monoclinic NbTa₃O₁₀ (No. 8), biaxial ε∥ = +0.8%, (001) plane; PET-OMat-S+D3(BJ) (machine-learned potential); energy relative to the unstrained cell 2.622 meV/atom; mean in-plane stress, positive in tension 3.720 GPa
orthorhombic C₂H₃P (No. 36), pressure: 3 GPa; HSE06+D3 (remark: without LO-TO splitting); top optical phonon 3081 cm-1
cubic IrTa (No. 221); r²SCAN; volume 16.3 Å³/atom; vs measured: IrTa (Pmma): volume 15.47 Å³/atom (diffraction)
Pb3CdS2Se2 (R3m), -2.25% biaxial strain in the (11-20) plane, other dimensions held; vdW-DF-cx (remark: doubtful); mean electron mass 0.15 m_e
RuAgF6 (P-31c); r²SCAN+D3(BJ); largest spin moment on one atom 1.789 μB
trigonal ZnPt₂Ge₂ (No. 164), pressure: 4 GPa; HSE06; density of states within about 0.2 eV of the Fermi level 0.231 states/eV per atom
trigonal Ni₂RuV₂Si₄ (No. 156); SCAN+rVV10; energy of formation -0.19 eV/atom
InB4PSb4 (I-4); GW (G0W0 from HSE06); theoretical smallest direct gap 1.728 eV
cubic MgAuY₂ (No. 225), biaxial ε∥ = -1%, (111) plane; SCAN; theoretical band gap 0.00 eV
trigonal Ti₂WNb₃C₆ (No. 164); r²SCAN+SOC; energy of formation -0.68 eV/atom
orthorhombic NiBaGe₂ (No. 63); GGA-PBEsol; lowest optical phonon at the zone centre (negative if imaginary) 74.73 cm⁻¹
trigonal W₂Nb₂S₇Se (No. 156); r²SCAN+D3(BJ); lattice constant a 3.260 Å; lattice constant c 24.71 Å; density 6.256 g/cm³; mean distance to the nearest neighbour 2.447 Å
orthorhombic Pt₃Mo (No. 59); HSE06; energy of formation -0.33 eV/atom
tetragonal GaCuMn₂ (No. 123); GGA-PBEsol; net moment 1.38 μB/atom
Sr2Cu6Sn (C2/m); GGA-PBEsol; density of states within about 0.2 eV of the Fermi level 0.414 states/eV per atom
orthorhombic Ag₄Au₃ (No. 71), [100] axis strained uniaxially by +0.75%; r²SCAN; volume 17.4 Å³/atom
famatinite-type Cu₃SbSe₄; GGA-PBEsol; volume 22.1 Å³/atom; vs measured: volume 22.59 Å³/atom (diffraction)
hexagonal Ag₃Ga (No. 194); r²SCAN; volume 16.9 Å³/atom
monoclinic InAsS (No. 12), cell parameters taken from InSbS; r²SCAN; theoretical smallest direct gap 1.019 eV
monoclinic GePS (No. 12); SCAN+rVV10; density of states within about 0.2 eV of the Fermi level 0.284 states/eV per atom
Ru2As3N (Pm); r²SCAN; volume 14.8 Å³/atom
Sn2CSi5 (Cmm2); B3PW91 (remark: doubtful: the step to a band edge, which was taken from another method's bands, may not hold here); theoretical band gap 0.00 eV
tetragonal Sn₄CdSe₅ (No. 87); PET-OMAD-S (machine-learned potential); energy of formation -0.45 eV/atom
rhombohedral Ta₅C₃P₂ (No. 166), [0001] axis strained uniaxially by +1.5%; r²SCAN; volume 13.0 Å³/atom
rhombohedral MnSr₂Br₆ (No. 148), cell parameters taken from Ca₂MnBr₆; r²SCAN+rVV10; mean distance to the nearest neighbour 2.738 Å; mean distance from the Sr site to its 6 nearest neighbours 3.039 Å
B4 ZnO, sheared by +2.25% between the [11-20] and [1-100] axes; Tersoff (force field); energy relative to the unstrained cell 0.872 meV/atom; shear stress 0.991 GPa
hexagonal AlInNb₄C₂ (No. 187); MS2; density of states within about 0.2 eV of the Fermi level 0.428 states/eV per atom
GdAu2Mg (Fm-3m); r²SCAN; density of states within about 0.2 eV of the Fermi level 0.585 states/eV per atom; mean Fermi velocity 6.896 10⁵ m/s; spin polarisation near the Fermi level -0.84 %; shear modulus (Hill average) 7.40 GPa; Young's modulus (Hill average) 21.61 GPa; elastic constant C11 118.6 GPa
In2SSe2 (I41md), at 2 GPa; GGA-PBEsol; median energy of the optical transitions 5.014 eV
hexagonal TaN (No. 189), [1-100] axis strained uniaxially by +2%; r²SCAN (remark: doubtful: the average over energy may be far from the value at the Fermi level itself, and can even change the other way); density of states within about 0.2 eV of the Fermi level 0.089 states/eV per atom
tetragonal Al₃Cu₈CoTi₄ (No. 123), pressure: 8 GPa; HSE06 (remark: doubtful: the cell isn't fully relaxed); theoretical band gap 0.00 eV
cubic MnKC₃N₃ (No. 225); MN15-L; density of states within about 0.4 eV of the Fermi level 0.213 states/eV per atom; spin polarisation near the Fermi level -99.95 %; largest spin moment on one atom 1.774 μB